First-principles data

We ran r²SCAN+D3(BJ) on vanadium at the Mo position in ordered W0.5Mo0.5S2 (P-6m2) (1 in 4) and found that its theoretical widest gap in the density of states around EF is 0.865 eV and its theoretical E_gap (HOMO-LUMO) is 0.000 eV. In experiments on undoped W0.5Mo0.5S2 (alloy, P63/mmc), the band gap is 1.4 eV (photoluminescence at ambient conditions).
When Ta2Se5 (Pmmn) is calculated with PET-OMat-S (machine-learned potential) (remark: doubtful: it includes the strain energy of another functional's geometry), the formation enthalpy is -0.46 eV atom⁻¹.
When neutral antisite Re on the Mo sublattice (site 1 of 2) in WMo2ReSe8 (Pmm2) (24-atom cell, from the pure elements) is calculated with rev-vdW-DF2 (remark: doubtful: it includes the strain energy of another functional's geometry), the formation energy is 1.67 eV.
When CsRbSnCl6 (F-43m) is calculated with SevenNet-0 (machine-learned potential), the formation enthalpy is -1.59 eV atom⁻¹.
We ran PBE on ZrTaC2 (R-3m) and found that its lattice parameter a is 3.236 Å and its c is 15.95 Å.
We ran PW91 on CoSnO3 (cobalt metastannate) (R32) and found that its largest local spin magnetic moment μ_spin is 2.535 μB.
When Nb2CN (100) (C2/m) (13.4 Å film) is calculated with PBE, the theoretical band gap is 0.00 eV.
We ran PBE+D3(BJ) on In3Ga3S2Se4 (Cm) and found that its theoretical band gap is 0.54 eV.
We ran PBEsol on ordered Ta0.25Nb0.75O2 (100) (Cmmm) (6.9 Å film) and found that its specific surface energy is 0.92 J/m^2.
We ran PBE on Zn3O2S (Imm2) and found that its formation enthalpy is -1.16 eV atom⁻¹.
When Sn at the As position in Cs2SiAs2 (Ibam) (25% Sn) is calculated with PBE (remark: doubtful: the moment doesn't fit the electron count, so bands are partly filled on this k-mesh), the total spin magnetic moment of the cell is 0.892 μB and the largest local spin magnetic moment μ_spin is 0.322 μB.
When the (010) surface of GeSc2Se2Te2 (Imm2) (8.7 Å film) is calculated with PBE, the average nearest-neighbor distance is 2.682 Å, the slab thickness between the outermost nuclei is 6.398 Å and the shortest interatomic contact is 2.592 Å.